Relaxed structures from a DFT study of 3C-SiC (F-43m) with Zn on 1.56% of the Si sites (7.6×10²⁰ cm⁻³); periodic array of neutral dopants, at the undoped r2SCAN lattice

They can include metastable forms, forms that only their symmetry keeps from distorting, and reference structures, such as a clean host or a free molecule. Many lattices were held, and may come from another functional.

A doped cell (64 C, 63 Si and 1 Zn atoms, net moment 2 μB), relaxed in r2SCAN on the undoped crystal's lattice:
128
Lattice="0 8.7134 8.7134 8.7134 0 8.7134 8.7134 8.7134 0" pbc="T T T"
Zn 0 0 0
Si 2.184 2.184 -0.001
Si 6.53 6.53 -0.001
C 3.278 3.278 1.091
C 5.436 5.436 1.091
C 1.177 1.177 1.177
C 7.536 7.536 1.177
Si 2.184 -0.001 2.184
Si -0.001 2.184 2.184
Si 4.357 2.178 2.178
Si 2.178 4.357 2.178
Si 6.535 4.356 2.178
Si 4.356 6.535 2.178
Si 8.715 6.53 2.184
Si 6.53 8.715 2.184
C 3.278 1.091 3.278
C 1.091 3.278 3.278
C 5.445 3.268 3.268
C 3.268 5.445 3.268
C 7.622 5.436 3.278
C 5.436 7.622 3.278
C 9.803 7.623 3.269
C 7.623 9.803 3.269
Si 2.178 2.178 4.357
Si 6.535 2.178 4.356
Si 4.357 4.357 4.357
Si 2.178 6.535 4.356
Si 6.535 6.535 4.357
Si 10.892 6.535 4.357
Si 8.713 8.713 4.355
Si 6.535 10.892 4.357
C 5.436 1.091 5.436
C 3.268 3.268 5.445
C 7.622 3.278 5.436
C 1.091 5.436 5.436
C 5.445 5.445 5.445
C 9.804 5.446 5.446
C 3.278 7.622 5.436
C 7.624 7.624 5.446
C 11.981 7.623 5.446
C 5.446 9.804 5.446
C 9.802 9.802 5.446
C 7.623 11.981 5.446
Si 6.53 -0.001 6.53
Si 4.356 2.178 6.535
Si 8.715 2.184 6.53
Si 2.178 4.356 6.535
Si 6.535 4.357 6.535
Si 10.892 4.357 6.535
Si -0.001 6.53 6.53
Si 4.357 6.535 6.535
Si 8.713 6.534 6.534
Si 13.07 6.535 6.535
Si 2.184 8.715 6.53
Si 6.534 8.713 6.534
Si 10.892 8.713 6.534
Si 4.357 10.892 6.535
Si 8.713 10.892 6.534
Si 6.535 13.07 6.535
C 7.536 1.177 7.536
C 1.177 7.536 7.536
C 5.436 3.278 7.622
C 9.803 3.269 7.623
C 3.278 5.436 7.622
C 7.624 5.446 7.624
C 11.981 5.446 7.623
C 5.446 7.624 7.624
C 9.803 7.624 7.624
C 14.157 7.623 7.623
C 3.269 9.803 7.623
C 7.624 9.803 7.624
C 11.981 9.802 7.624
C 5.446 11.981 7.623
C 9.802 11.981 7.624
C 7.623 14.157 7.623
Si 6.53 2.184 8.715
Si 8.713 4.355 8.713
Si 2.184 6.53 8.715
Si 6.534 6.534 8.713
Si 10.892 6.534 8.713
Si 4.355 8.713 8.713
Si 8.713 8.713 8.713
Si 13.072 8.713 8.713
Si 6.534 10.892 8.713
Si 10.892 10.892 8.713
Si 8.713 13.072 8.713
Si 13.07 13.07 8.718
C 7.623 3.269 9.803
C 5.446 5.446 9.804
C 9.802 5.446 9.802
C 3.269 7.623 9.803
C 7.624 7.624 9.803
C 11.981 7.624 9.802
C 5.446 9.802 9.802
C 9.803 9.803 9.803
C 14.157 9.803 9.803
C 7.624 11.981 9.802
C 11.981 11.981 9.804
C 9.803 14.157 9.803
Si 6.535 4.357 10.892
Si 4.357 6.535 10.892
Si 8.713 6.534 10.892
Si 6.534 8.713 10.892
Si 10.892 8.713 10.892
Si 8.713 10.892 10.892
Si 13.07 10.892 10.892
Si 10.892 13.07 10.892
C 7.623 5.446 11.981
C 5.446 7.623 11.981
C 9.802 7.624 11.981
C 7.624 9.802 11.981
C 11.981 9.804 11.981
C 9.804 11.981 11.981
C 14.159 11.981 11.981
C 11.981 14.159 11.981
Si 6.535 6.535 13.07
Si 8.713 8.713 13.072
Si 13.07 8.718 13.07
Si 10.892 10.892 13.07
Si 8.718 13.07 13.07
Si 13.07 13.07 13.07
Si 17.422 13.07 13.07
Si 13.07 17.422 13.07
C 7.623 7.623 14.157
C 9.803 9.803 14.157
C 11.981 11.981 14.159
C 14.159 14.159 14.159
Si 13.07 13.07 17.422
